Calculated properties

vanadium(III) oxyfluoride [P2₁2₁2₁] / r²SCAN+U / ΔHf -2.73 eV per atom
Bi₅Ge₂ [P3] / r²SCAN+rVV10 (remark: the magnetic order is undecided) / energy gain of the FM state over the most stable alternative spin configuration 0.0 meV per magnetic atom
ruthenium trioxide [Ama2] / r²SCAN / largest local moment 0.52 μ_B / magnetisation μ0M 0.00 T / energy gain of the FM state over the most stable alternative spin configuration -107.5 meV per magnetic atom
γ-manganese(III) oxyhydroxide / r²SCAN+U / modulus of rigidity (G) 70 GPa / elastic modulus (E) 174 GPa
intermetallic Hf₂MnIn [P4/mmm] / r²SCAN / ΔHf -0.14 eV per atom
BeNOSc [Pca2₁] / AFQMC on cohesion (with the RPA's size correction) / atomisation energy per atom calculated with AFQMC 6.21 eV per atom / correlation fraction of the cohesive energy (E_coh^corr/E_coh) 31 %
SrMg₂RuH₈ (strontium magnesium ruthenium hydride) [P3̄m1] / HSE / calculated min. direct gap 4.30 eV
KSbTe2 [C2/c] / vdW-DF-cx / ΔHf -0.46 eV per atom
CuCd3O4 [Pmma] / r²SCAN+U / modulus of rigidity (G) 49 GPa / elastic modulus (E) 133 GPa
AlCu₄GaIn₂S₈ [P4̄] / r²SCAN / bulk elastic modulus 80 GPa
FRhSe₃Sr₂ [P2₁/m] / r²SCAN / magnetization M 0.00 μB/atom
Cs2Hg(TeO3)2 [C2/m], (11-2) surface / r²SCAN / E_surf 0.16 J m⁻²
hexagonal yttrium orthoferrite [P6₃cm], transition: Néel / r²SCAN linear response / θCW (linear response) -953 K
Cs₄BaI₆ (cesium barium iodide) [R3̄c], (011̄2) facet / r²SCAN / E_surf 0.14 J m⁻²
FeSc₂Te₄ (iron scandium telluride) [P2/m] / r²SCAN+rVV10 / largest local moment 3.41 μ_B / magnetisation μ0M 0.00 T / energy gain of the FM state over the most stable alternative spin configuration -39.2 meV per magnetic atom
SrC2 [P-6m2] / GGA-PBEsol / ΔHf 0.17 eV per atom; vs measured: SrC2 (I4/mmm): formation enthalpy -18 kcal/mol (298 K)
WMoO₄ (tungsten molybdenum oxide) [Cmmm] / r²SCAN+U / net magnetization per magnetic atom after relaxation of the spin directions 2.00 μ_B
lithium astatide [Fm3̄m] / r²SCAN / volume 30.3 Å³/atom
Co₃MnO₈ (cobalt manganese oxide) [Cmmm] / r²SCAN / magnetization M 0.00 μB/atom
Ti₇Tc₃O₂₀ (titanium technetium oxide) [I4₁md] / r²SCAN+U / volume 10.7 Å³/atom
CsCl-type SrTe [Pm-3m] / HSE / calculated electronic band gap 1.06 eV; vs measured: SrTe (Fm-3m): smallest direct gap 3.6 eV (optical spectroscopy)
PdTiO₄ (palladium titanium oxide) [P2₁/c], spin-unpolarized / r²SCAN / volume 10.6 Å³/atom
zinc blende indium(III) arsenide [F4̄3m] / the RPA on formation and cohesion (on r²SCAN's orbitals) / RPA cohesive energy 2.95 eV per atom; vs measured: cohesive energy 549 kJ/mol, or 2.85 eV per atom (zinc blende)
CaMgMo2N4 [P-3m1] / AFQMC on cohesion (against r²SCAN) / AFQMC correction to E_coh 0.19 eV per atom
Co2Be [I4/mcm], (112) surface / GGA-PBEsol / work function φ 4.72 eV
rubidium metaphosphate [Cmcm] / r²SCAN / volume 15.8 Å³/atom; vs measured: RbPO3 (P21/c): volume 16.50 Å³/atom (diffraction)
B20 manganese monogermanide, (201) facet / GGA-PBEsol / E_surf 1.68 J m⁻²
As₄CuGe₂In [I4̄] / r²SCAN / density 5.51 g/cm3 / ΔE vs. competing phases 2 meV atom⁻¹ / electronic density of states at the Fermi level N(EF) 0.00 per eV per atom
O₆SeSr₂Zn [I4/mcm] / r²SCAN / ΔHf -1.98 eV per atom
Ba₂NiAlN₃ (barium nickel aluminum nitride) [P2₁/c] / r²SCAN+rVV10 / largest local moment 1.05 μ_B / magnetisation μ0M 0.00 T / energy gain of the FM state over the most stable alternative spin configuration -33 meV per magnetic atom
Zr₂Ge₃ (zirconium germanide) [Pmmn] / r²SCAN / density 7.18 g/cm3 / ΔE vs. competing phases 8 meV atom⁻¹ / cohesive energy Ec 5.32 eV per atom / electronic density of states at the Fermi level N(EF) 0.30 per eV per atom
Y₃Ge (yttrium germanide) [Cmcm] / r²SCAN / ΔHf -0.59 eV per atom